DFT results

According to r2SCAN, cubic niobium copper nitride (Nb3CuN) in Pm-3m has a density of 8.015 g/cm³, a mean distance to the nearest neighbour of 2.271 Å, a lattice constant a of 4.195 Å and a mean distance from the Cu site to its 12 nearest neighbours of 2.966 Å.
According to PET-MAD-S 1.6 (machine-learned potential), LaAgF4 in P4/mmm (remark: without LO-TO splitting) has a top optical phonon of 364 cm⁻¹.
At the PBEsol level, tetragonal Cd2La3In intermetallic in P4/mmm shows a resistivity times mean free path, ρλ (along c) of 18.11 10⁻¹⁶ Ω m² and a Poisson's ratio (Hill average) of 0.358.
According to r2SCAN+D3(BJ), orthorhombic CSe2 in Cmce (remark: doubtful: two programs disagree under rVV10) has a lowest optical phonon at the zone centre (negative if imaginary) of 31.41 cm⁻¹.
According to r2SCAN, orthorhombic Sr2Au3Ga intermetallic in Pmm2 has a density of states within about 0.2 eV of the Fermi level of 0.572 states/eV per atom.
According to HSE06, tetragonal YZr2Al intermetallic in P4/mmm (on the lattice of ScZr2Al) has a theoretical band gap of 0.00 eV.
At the r2SCAN+rVV10 level, trigonal scandium indium yttrium nitride (Sc3In2YN6) in P-3m1 shows a mean electron mass of 0.52 electron masses.
At the SOGGA level, monoclinic lead lanthanum titanium oxide (PbLa2TiO6) in P21/c (remark: doubtful: it includes the strain energy of another functional's geometry) shows an energy of formation of -2.86 eV per atom.
At the LDA level, trigonal Ge8PbSi3 in P3m1 (remark: without LO-TO splitting) shows a top optical phonon of 391 cm⁻¹.
According to CAM-B3LYP, trigonal Al3AsNP in P3m1 (+1% uniaxial strain along [1-100]) has a theoretical smallest direct gap of 2.918 eV, an energy relative to the unstrained cell of 0.669 meV/atom and a uniaxial stress, positive in tension of 1.032 GPa.
At the r2SCAN level, Hf3Rh6Zn2Ga in Immm shows a lattice constant a of 4.394 Å, a lattice constant b of 6.284 Å, a lattice constant c of 13.17 Å, a density of 12.36 g/cm³, a mean distance to the nearest neighbour of 2.692 Å and a shortest distance from Zn to its first shell of neighbours of 2.704 Å.
At the PBEsol level, trigonal barium titanium niobium oxide (BaTiNb2O8) in P-3m1 shows an energy of formation of -2.86 eV per atom.
At the PBEsol+D3(BJ) level, w-AlN (-1% uniaxial strain along [0001]) shows a volume of 10.3 Å³ per atom. When unstrained AlN (P63mc) is measured, the volume is 10.43 Å³/atom (diffraction).
According to r2SCAN, trigonal ordered In0.75Ga0.25Sb0.5As0.5 in P3m1 has an energy of formation of -0.25 eV per atom.
At the PBEsol level, orthorhombic CrCu2FePd2Pt2 in C222 (remark: not the ground state) shows a bulk modulus of 206 GPa.
According to BEEF-vdW, tetragonal C4CaSe4 in I41/amd has an energy of formation of 0.14 eV per atom.
At the HSE06 level, rhombohedral yttrium sulfide (Y2S3) in R-3c shows a theoretical band gap of 3.44 eV. Experiment gives Y2S3 (monoclinic, P21/m) a band gap of 2.58 eV.
According to MACE-MPA-0 (machine-learned potential), tetragonal Cu2Co2PtMn intermetallic in P4/mmm has a highest zone-centre vibration of the computed cell of 230.4 cm⁻¹.
According to r2SCAN, monoclinic In3Na3S4Se2 in C2/m has a mean distance from Se to its 6 nearest neighbours of 2.860 Å and a mean distance from S to its 6 nearest neighbours of 2.799 Å.
At the CHGNet 0.3.0 (machine-learned potential) level, rhombohedral PtNi intermetallic in R-3m shows a lowest optical phonon at the zone centre (negative if imaginary) of -35.66 cm⁻¹.
According to LDA (VWN), orthorhombic hafnium molybdenum nitride (HfMoN2) in Pmmn has a theoretical band gap of 0.00 eV.
At the PBEsol level, tetragonal Li2RaSe4Si in I-42m shows an energy of formation of -1.20 eV per atom.
At the r2SCAN level, rhombohedral NbAu3 intermetallic in R-3m (remark: doubtful: it relaxed to a cell whose proportions differ from the given one's by over 8%) shows a volume of 17.9 Å³ per atom.
At the r2SCAN level, orthorhombic HfZrAuCu intermetallic in Cmm2 shows a density of 11.99 g/cm³, a mean distance to the nearest neighbour of 2.810 Å and a mean distance from Zr to its 14 nearest neighbours of 3.130 Å.
At the HSE06 level, monoclinic Bi3Fe2Pd2SbZr4 in C2 shows a theoretical band gap of 1.04 eV.
According to PBEsol, tetragonal BiOPb4Sb in I4mm has a volume of 28.2 Å³ per atom.
At the r2SCAN+SOC level, cubic titanium cobalt silicide (TiCo2Si) in Fm-3m shows a density of states within about 0.2 eV of the Fermi level of 0.216 states/eV per atom, a largest spin moment on one atom of 1.151 μB and a largest orbital moment on one atom, in size of 0.024 μB.
According to r2SCAN+rVV10, L11 CuNi in R-3m has a volume of 10.8 Å³ per atom.
At the PBEsol level, CoRh in Amm2 shows a density of 11.06 g/cm³, a mean distance to the nearest neighbour of 2.537 Å, a lattice constant a of 4.163 Å, a lattice constant b of 7.758 Å, a lattice constant c of 4.515 Å and a mean distance from the Rh site to its 12 nearest neighbours of 2.588 Å.
According to PBEsol, BaCdGa3 in I-4m2 has a theoretical band gap of 0.00 eV.
At the r2SCAN+SOC level, tetragonal Cu2IrAg intermetallic in P4/mmm shows a density of states within about 0.2 eV of the Fermi level of 0.542 states/eV per atom.
At the PET-OMAD-S (machine-learned potential) level, Y10PN in P2/m shows a volume of 27.6 Å³ per atom.